{"compound": "rhombohedral AlAuNCl", "space_group": "R3m, no. 160", "method": "PBE+D3(BJ)", "remark": "doubtful", "c-axis lattice parameter [Å]": 18.51, "average nearest-neighbor distance at the 3-coordinate Au site [Å]": 2.194}
{"compound": "beta-GaS", "space_group": "P63/mmc", "system": "-0.8% biaxial strain in the (0001) plane", "method": "PBE+D3(BJ)", "E_strained − E_unstrained [meV atom⁻¹]": 1.354, "half-trace of the in-plane stress tensor (compression negative) [GPa]": -1.109}
{"compound": "monoclinic Zn2MgO3", "space_group": "Cm, no. 8", "system": "+2% strain along [010], no Poisson relaxation", "method": "MACE-MPA-0 (machine-learned potential)", "E_strained − E_unstrained [meV atom⁻¹]": 2.835, "longitudinal stress in uniaxial tension (+) or compression (−) [GPa]": 3.605}
{"compound": "α-cristobalite SiO2", "measured": "highest zone-centre phonon 1196 cm⁻¹ (powder, infrared spectroscopy)", "method": "PBEsol", "remark": "without LO-TO splitting", "highest Γ-point phonon frequency [1/cm]": 1177}
{"compound": "monoclinic ordered NiSi0.75Ge0.25", "space_group": "Pm, no. 6", "method": "PBE", "DOS near EF (about ±0.2 eV) [states/eV per atom]": 0.300}
{"compound": "Cd2AsBr", "system": "2D form", "method": "HSE06", "computed energy gap [eV]": 0.61}
{"compound": "tetragonal CuO", "space_group": "P42/mmc, no. 131", "system": "under 6 GPa pressure", "method": "vdW-DF-cx", "DOS near EF (about ±0.2 eV) [states/eV per atom]": 0.568, "Fermi velocity averaged over the Fermi surface [10⁵ m/s]": 2.911}
{"compound": "orthorhombic CrScLa2", "space_group": "Pmm2, no. 25", "method": "MACE-MPA-0 (machine-learned potential)", "lowest zone-centre optic mode frequency (negative when imaginary) [1/cm]": -29.74}